Computed values

Cu4Ni (C2/m), +0.5% biaxial strain in the (100) plane by DFT (LDA) -> density of states within about 0.2 eV of the Fermi level 0.431 states/eV per atom, energy relative to the unstrained cell 0.440 meV/atom, mean in-plane stress, positive in tension 1.435 GPa
post-perovskite CaIrO3, at 16 GPa by optB88-vdW (remark: doubtful) -> density of states within about 0.2 eV of the Fermi level 0.629 states/eV per atom, largest spin moment on one atom 0.000 μB
CrHfMo2 (P2/m) by DFT (PBEsol) -> density of states within about 0.2 eV of the Fermi level 0.847 states/eV per atom, mean Fermi velocity 4.428 10⁵ m/s
As4Au4CaSr (C2/m) by DFT (PBEsol) -> density of states within about 0.2 eV of the Fermi level 0.192 states/eV per atom
Ge3Ni2Pt2Si (Pm) by DFT (PBEsol) -> density of states within about 0.2 eV of the Fermi level 0.353 states/eV per atom
S3TeV2 (P3m1), on the lattice of Mo2S3Te by PBE+D3(BJ) -> density of states within about 0.2 eV of the Fermi level 0.580 states/eV per atom, spin polarisation near the Fermi level -49.61 %, largest spin moment on one atom 0.770 μB
CNb2Si (P4/mmm), +1% biaxial strain in the (001) plane by DFT (PBE) -> density of states within about 0.2 eV of the Fermi level 0.540 states/eV per atom, mean Fermi velocity 5.555 10⁵ m/s, energy relative to the unstrained cell 4.095 meV/atom, mean in-plane stress, positive in tension 4.617 GPa
GePb2Sn (P3m1) by DFT (PBE) -> density of states within about 0.2 eV of the Fermi level 0.395 states/eV per atom
CrNiSe2 (P-3m1), at 2.5 GPa by DFT (PBE) -> density of states within about 0.2 eV of the Fermi level 0.605 states/eV per atom, mean Fermi velocity 3.418 10⁵ m/s, spin polarisation near the Fermi level 51.47 %, largest spin moment on one atom 2.577 μB
Cs2AuBiBr6 (P4/mmm) by DFT (PBE) (remark: doubtful) -> density of states within about 0.2 eV of the Fermi level 0.148 states/eV per atom
Mo3N4W (C2/m) by DFT (PBEsol) -> density of states within about 0.2 eV of the Fermi level 0.439 states/eV per atom
CoGeMn (P63/mmc) by DFT (r2SCAN) -> density of states within about 0.2 eV of the Fermi level 0.391 states/eV per atom, spin polarisation near the Fermi level -2.83 %, largest spin moment on one atom 3.607 μB [measured: ordered moment = 2.4 μB (hexagonal Ni2In-type, for Mn, NMR)]
O6SeW (P4mm), on the lattice of WMoO6 by DFT (r2SCAN) -> density of states within about 0.2 eV of the Fermi level 0.278 states/eV per atom
AgBiLi2 (F-43m), +1.5% uniaxial strain along [001], other dimensions held by DFT (r2SCAN) -> density of states within about 0.2 eV of the Fermi level 0.022 states/eV per atom, energy relative to the unstrained cell 0.445 meV/atom, uniaxial stress, positive in tension 0.723 GPa
CGe3 (P-4m2) by WC -> density of states within about 0.2 eV of the Fermi level 0.127 states/eV per atom
Co3Cu3Sn2 (R-3m) by DFT (PBE) -> density of states within about 0.2 eV of the Fermi level 0.620 states/eV per atom, spin polarisation near the Fermi level -38.88 %, largest spin moment on one atom 1.488 μB
AgTe2V (R-3m) by RPBE (remark: not the ground state) -> density of states within about 0.2 eV of the Fermi level 0.872 states/eV per atom, mean Fermi velocity 1.649 10⁵ m/s, spin polarisation near the Fermi level 90.90 %, largest spin moment on one atom 1.975 μB
Co2Fe3V3 (P-4m2) by DFT (PBEsol) -> density of states within about 0.2 eV of the Fermi level 0.837 states/eV per atom, spin polarisation near the Fermi level 10.69 %, largest spin moment on one atom 2.271 μB
ReSSe3W, 2D sheet, +3% biaxial strain in its plane by DFT (r2SCAN) -> density of states within about 0.2 eV of the Fermi level 0.519 states/eV per atom
PbTe2Zn (R-3m) by SCAN -> density of states within about 0.2 eV of the Fermi level 0.147 states/eV per atom
O6Pb2RuZr (R3m) by DFT (PBEsol) -> density of states within about 0.2 eV of the Fermi level 0.302 states/eV per atom, spin polarisation near the Fermi level -80.10 %, largest spin moment on one atom 1.362 μB
H2TiZr (Pmmm), -1% biaxial strain in the (010) plane by DFT (PBE) -> density of states within about 0.2 eV of the Fermi level 0.600 states/eV per atom, mean Fermi velocity 2.806 10⁵ m/s, energy relative to the unstrained cell 1.653 meV/atom, mean in-plane stress, positive in tension -2.145 GPa
Au2Ge2Te5 (P-3m1), -2.4% uniaxial strain along [1-100] by DFT (LDA) (remark: doubtful) -> density of states within about 0.2 eV of the Fermi level 0.390 states/eV per atom
alpha-Sn (Fd-3m) by r²SCAN+rVV10 -> density of states within about 0.2 eV of the Fermi level 0.028 states/eV per atom